Calculated properties

PBE run on diniobium pentoxide (I4/mmm, No. 139) finished: atomic volume = 19.1 Å^3/atom; vs measured: Nb2O5 (C2/c): volume 11.91 Å³/atom (diffraction)